[r2SCAN meta-GGA] SnCdSSe (R3m, #160), constrained to the SnGeSSe lattice: mean distance to the closest neighbouring atom = 2.727 Å, average Cd-site bond length (6 nearest neighbors) = 2.847 Å
[PET-OMat-S (machine-learned potential)] ScPtCu4 (F-43m): arithmetic mean of the Voigt and Reuss shear moduli = 49.55 GPa, aggregate Young's modulus Y (VRH) = 133.0 GPa, single-crystal elastic constant C11 = 206.4 GPa, single-crystal elastic constant C12 = 107.7 GPa, single-crystal elastic constant C44 = 49.67 GPa
[DFT (PBEsol)] K₂TaNbO₆ (P4/mmm, #123) (remark: without LO-TO splitting): ω_max(Γ) = 820 cm-1
[PBE+D3(BJ)] AsNbO₄ (Pmn2₁, #31), +2.4% strain applied along the [001] axis: longest O bond length in the first coordination shell = 2.054 Å, average transverse strain = -0.079 %
[DFT (PBEsol)] CaTiCd₄Sb₄ (P2/m, #10): net magnetization = 0.18 μB per atom
[GW (G0W0@PBEsol)] wurtzite AlSb (P63mc), -0.5% biaxial strain in the (11-20) plane: calculated direct gap E_g,dir = 1.465 eV [measured: unstrained AlSb (F-43m): smallest direct gap 2.22 eV]
[SCAN] MgZnHgTe₃ (Imm2, #44), -1% (001) biaxial strain: calculated band gap = 0.84 eV
[DFT (PBE)] WNb₂ (P-3m1, #164), -0.5% (0001) biaxial strain: perpendicular strain ε_⊥ along the (0001) normal = 0.761 %
[r2SCAN meta-GGA] AgCu2Al (R3m), at 3 GPa: V/N = 13.4 Å³ per atom
[DFT (PBEsol)] MnP-type nickel monosilicide, at a pressure of 3 GPa: electronic DOS in a window of about ±0.2 eV centered on the Fermi energy = 0.249 states/eV per atom
[DFT-LDA] La₂YLuO₆ (Pm, #6): conduction-band effective mass = 1.26 m₀
[DFT-LDA] TaAsBr (P-3m1): V/N = 19.7 Å³ per atom